| compound | symmetry | case | method | result | experimental value |
|---|---|---|---|---|---|
| Cd3SnS4 | Cmmm | - | PET-OMat-S (machine-learned potential) | modulus of rigidity (Hill average) 28.61 GPa; Hill Young's modulus EH 74.61 GPa; Poisson's ratio (Voigt–Reuss–Hill average) 0.304; polycrystalline P-wave velocity 4.277 km s⁻¹; transverse elastic wave velocity in the polycrystal 2.270 km s⁻¹; Debye temperature from elastic constants 270.2 K | - |
| CuBr | - | sheet | vdW-DF | conduction band minimum below the vacuum level 3.85 eV | - |
| KAuS | Cmcm | - | LDA (VWN) | CBM effective mass 0.44 m_0 | - |
| Sb2S3 (antimony sulfide) | C2/m | -3% equibiaxial strain in (001) | PBE+D3(BJ) | mean atomic volume 23.4 Å³ per atom | unstrained Sb2S3 (Pnma): volume 24.41 Å³/atom (diffraction) |
| Ru2PdNiSi4 | Pm | - | SevenNet-0 (machine-learned potential) | minimum optical phonon frequency ω_min at the Γ point (imaginary modes negative) 90.65 cm^-1 | - |
| TiV4Si3 | I4/mcm | -1.2% equibiaxial strain in (001) | MACE-MPA-0 (machine-learned potential) | energy difference ΔE with respect to the unstrained lattice 4.940 meV atom⁻¹; half-trace of the in-plane stress tensor (compression negative) -5.026 GPa | - |
| HgSO4 | F-43m | - | r2SCAN | formation energy -0.93 eV atom⁻¹ | HgSO4 (orthorhombic, Pmn21): formation enthalpy -704 kJ/mol |
| Ru2P (diruthenium phosphide) | Pnma | -1% equibiaxial strain in (001) | SevenNet-l3i5 (machine-learned potential) | energy difference ΔE with respect to the unstrained lattice 0.988 meV atom⁻¹; half-trace of the in-plane stress tensor (compression negative) -1.170 GPa | - |